crystal & space group & system & theory & result & expt. \\
\hline
GaIn$_3$Se$_2$S$_2$ & R3m, rhombohedral & - & r2SCAN+rVV10 & volume 26.6 Å³ per atom & - \\
Ag$_3$PS$_4$ & Pmn2$_1$, orthorhombic & under biaxial strain of +0.5% in the (100) plane & r²SCAN & volume 21.6 Å³ per atom & unstrained Ag3PS4 (Pmn21): volume = 21.32 Å³/atom (diffraction) \\
CdCu$_2$GeSe$_2$Te$_2$ & Fmm2, orthorhombic & - & PET-OMat-S (machine-learned potential) & shear modulus (Hill average) 19.30 GPa; Young's modulus (Hill average) 51.30 GPa; Poisson's ratio (Hill average) 0.329; longitudinal speed of sound in a polycrystal 3.659 km/s; transverse speed of sound in a polycrystal 1.847 km/s; elastic Debye temperature 206.5 K & - \\
Ga$_3$Ni$_2$Co & P4/mmm, tetragonal & - & HSE & volume 11.8 Å³ per atom & - \\